[r²SCAN] B-type Sm2O3: shear elastic modulus = 59.9 GPa, Young's modulus E = 158 GPa, negative ratio of transverse to axial strain = 0.32, density ρ = 7.74 g/cm³, modulus of hydrostatic compression = 139 GPa, universal anisotropy = 1.0 [experimental value: shear modulus = 54.8 GPa (polycrystal, room-temperature moduli extrapolated linearly to zero porosity), Young's modulus = 145 GPa (polycrystal, room-temperature moduli extrapolated linearly to zero porosity), density = 7.43 g/cm³ (monoclinic), bulk modulus = 153 GPa (powder, pressure-volume equation of state); Sm2O3 (phase not stated): Poisson's ratio = 0.32 (293 K)]
[r²SCAN] Ba5CaAu3 in P2/m: E_form = -0.56 eV atom⁻¹
[r²SCAN] CuCoSe4 in P21/c: avg. Bader charge (Cu) = 0.52 e, avg. Bader charge (Co) = 0.57 e, avg. Bader charge (Se) = -0.27 e
[r²SCAN] Ca3Al2N4 in P212121: pressure derivative of the band gap = 38.0 meV/GPa, calculated volume deformation potential of the band gap aV = -4.44 eV, calculated volume deformation potential of the minimum direct band gap = -4.11 eV, modulus of hydrostatic compression = 117 GPa
[r²SCAN+rVV10] AgAuGa2Te4 in I-4: shear elastic modulus = 19.1 GPa, Young's modulus E = 51.3 GPa, negative ratio of transverse to axial strain = 0.34, density ρ = 6.65 g/cm³, modulus of hydrostatic compression = 53.3 GPa, universal anisotropy = 0.81
[r²SCAN] Y6FeIn2 in P-62m: d ln μ/d ln V of the magnetic moment μ = 0.29, modulus of hydrostatic compression = 54.3 GPa
[r²SCAN] MoGa5 in P6322: R(450 nm) = 60 %, R(550 nm) = 57 %, R(633 nm) = 57 %, R(650 nm) = 57 %
[HSE] In2P2S6 in Pc: calculated smallest direct band-gap energy Eg,dir = 1.43 eV, calculated SOC-corrected band gap = 1.26 eV
[r²SCAN] BaPtGe in Pnma: Ge quadrupolar coupling constant CQ (absolute value) = 48.7 MHz, highest nuclear quadrupole resonance frequency of germanium = 7.62 MHz
[r²SCAN] YPd6Al in P4/mmm: EFG Vzz (Y) = -0.41 ×10²¹ V/m², ηQ(Y) = 0.00, EFG Vzz (Al) = -0.57 ×10²¹ V/m², ηQ(Al) = 0.00, Al quadrupolar coupling constant CQ (absolute value) = 2.02 MHz, highest nuclear quadrupole resonance frequency of aluminum = 0.605 MHz
[r²SCAN+rVV10] Ca2In5Bi5 in C2/m: average volume per atom = 30.2 Å3/atom
[r²SCAN+rVV10] La3Y5Se8 in R-3m: EFG Vzz (La) = -1.28 ×10²¹ V/m², ηQ(La) = 0.47, La quadrupolar coupling constant CQ (absolute value) = 6.36 MHz, highest nuclear quadrupole resonance frequency of lanthanum = 1.33 MHz